Simulation summary

germanium monoselenide (P63/mmc, No. 194)
functional: LDA (VWN)
remark: doubtful: it includes the strain energy of another functional's geometry
energy relative to the R3m structure: 83.67 meV/atom

zinc-blende Si0.5Ge0.5, -1.5% biaxial strain in the (001) plane
functional: SevenNet-0 (machine-learned potential)
remark: without LO-TO splitting
highest zone-center phonon frequency: 336 cm⁻¹
measured: Si0.5Ge0.5 (diamond-type random alloy, Fd-3m): highest zone-centre phonon 490 cm⁻¹ (film, 300 K, Raman scattering)

Al2GaIn2N5 (R3m, No. 160), -2.4% biaxial strain in the (0001) plane
functional: DFT (PBEsol)
theoretical smallest direct gap: 0.606 eV

PdBrI (R3m, No. 160)
functional: DFT (PBE)
density of states within about 0.4 eV of the Fermi level: 1.229 states/eV per atom

FeMo2 (P-3m1), P-3m1 order with 67% unlike pairs
functional: DFT-LDA
theoretical band gap: 0.00 eV

ordered Mg0.5Zn0.5Se (P3m1, No. 156), +1.6% biaxial strain in the (0001) plane
functional: DFT (PBEsol)
strain normal to the (0001) plane: -1.251 %

Sc2LaS4I (P4/mmm, No. 123), on the lattice of LaSc2S4Br
functional: DFT (PBEsol)
bulk modulus: 63 GPa

ScLiS2 (P-6m2, No. 187)
functional: HSE03
theoretical smallest direct gap: 1.810 eV

Na3As-type trisodium antimonide
functional: DFT (PBE)
theoretical band gap: 0.48 eV
measured: band gap 1.1 eV (hexagonal, n-type photocathode)

barium aluminum tantalate (P4/mmm, No. 123), +1% biaxial strain in the (001) plane
functional: HSE06@PBE
theoretical smallest direct gap: 3.083 eV

ZrTa2C3 (P-3m1)
functional: r2SCAN meta-GGA
volume: 11.7 Å³ per atom

C15 Co2Hf (Fd-3m, No. 227), +1% uniaxial strain along [001]
functional: PET-OMat-S (machine-learned potential)
volume: 13.5 Å³ per atom
measured: unstrained Co2Hf (Fd-3m): volume 13.68 Å³/atom (diffraction)